DFT results

| compound | symmetry | system | method | remark | result | experiment |
|---|---|---|---|---|---|---|
| AlGaIn4Zr6 | #139 | - | DFT (PBEsol) | - | volume 20.3 Å³ per atom | - |
| Al3Pt2Y | #164 | neutral N interstitial, supercell of 54 atoms | BEEF-vdW | - | density of states within about 0.4 eV of the Fermi level 0.364 states/eV per atom | - |
| V3Mo | - | (100) film, about 9 Å thick ({100} on the underlying cubic axes), with Cr for the outermost V | r2SCAN meta-GGA | doubtful | work function 3.64 eV | - |
| Mg2O8P2Sr | #147 | (10-11) face, thickness t = 3.9 Å | HSE06 hybrid DFT | - | surface energy 0.55 J/m² | - |
| orthorhombic dysprosium aluminate | - | - | SevenNet-0 (machine-learned potential) | - | energy of formation -3.38 eV per atom | formation enthalpy = -1794.6 kJ/mol (perovskite, 298 K) |
| Cd2Mg2STe3 | #8 | - | SOGGA | - | hole mass (harmonic mean over directions) 0.297 m_e; shear modulus (Hill average) 13.17 GPa; Young's modulus (Hill average) 35.86 GPa; highest zone-centre vibration of the computed cell 342.3 cm⁻¹; energy of mixing from MgCdTe2 and MgCdS2 in the Cm structure 21.47 meV/atom; Poisson's ratio (Hill average) 0.362 | - |
| CsF6LaSn | #150 | - | B3LYP | doubtful: the k-points may have missed a band edge, or a crossing of bands | computed band gap 6.20 eV | - |
| AlInPSb | #160 | (11-20) face, thickness t = 10.5 Å | r2SCAN meta-GGA | - | electron affinity 4.12 eV | - |
| SSn3Zr5 | #193 | neutral vacancy on the Zr sublattice (17-fold site), 36-atom cell, chemical potentials of the pure elements | DFT (PBEsol) | - | defect formation energy 2.55 eV | - |
| MoN2Zr | #62 | - | r2SCAN meta-GGA | - | density of states within about 0.4 eV of the Fermi level 0.296 states/eV per atom | - |
| Al6Fe5 | #71 | - | PET-OMat-S (machine-learned potential) | - | lowest optical phonon at the zone centre (negative if imaginary) 124.3 cm⁻¹ | - |
| CCuNS | #186 | Cu-site Pb, substitution level 1/8 | r2SCAN+rVV10 | - | computed widest gap near the Fermi level 0.882 eV; computed gap between filled and empty levels 0.737 eV | undoped CCuNS (P63mc): band gap = 3.6 eV |
| kieserite-type H2NiO5Se | - | - | PBEsol+SOC | - | largest spin moment on one atom 1.583 μB; largest orbital moment on one atom, in size 0.143 μB | - |
| S4VZr | #7 | (010) face, thickness t = 6.0 Å | HSE06 hybrid DFT | - | net moment 0.17 μB per atom | - |
| AuGe3Sr2 | #69 | Au-site Ag, substitution level 1/4 | DFT (PBEsol) | - | substitution energy 0.67 eV | - |
| La2O2Sb | #139 | (101) face, thickness t = 3.8 Å | PET-MAD-S 1.6 (machine-learned potential) | doubtful: the cells may differ in a second way, such as a distortion that only some of them made, so their differences needn't come from the stated change | surface energy 0.79 J/m² | - |
| TiNiP | Pnma | (001) surface, 6.9 Å film | WC | doubtful: it includes the strain energy of another functional's geometry | surface energy 2.62 J/m² | - |
| La2GaN3 | C2/c | (001) surface, 11.9 Å film | HISS | doubtful: it includes the strain energy of another functional's geometry | surface energy 1.43 J/m² | - |
| r-Al2Ti | - | Al-site Nb (next to 8 Al and 4 Ti), substitution level 1/16 | r2SCAN meta-GGA | - | density of states within about 0.4 eV of the Fermi level 0.475 states/eV per atom | - |
| Hf3PdNiAuAl3 | P3 | - | r2SCAN meta-GGA | - | density of states within about 0.4 eV of the Fermi level 0.517 states/eV per atom | - |
| N2TiZr2 | #12 | (010) face, thickness t = 4.6 Å | HSE06 hybrid DFT | doubtful: it includes the strain energy of another functional's geometry | surface energy 1.67 J/m² | - |
| Co2Y3Zn | #123 | - | DFT-LDA | - | net moment 0.06 μB per atom | - |
| Al2Ba2O9SrTi | #164 | - | OFR2 | doubtful: it includes the strain energy of another functional's geometry | energy of mixing from Sr3TiAl2O9 and Ba3TiAl2O9 in the P-3m1 structure 5.377 meV/atom | - |
| Br6Ca2Mn | #12 | nanosheet, 2 layers thick | HSE12s | - | computed band gap 5.27 eV | - |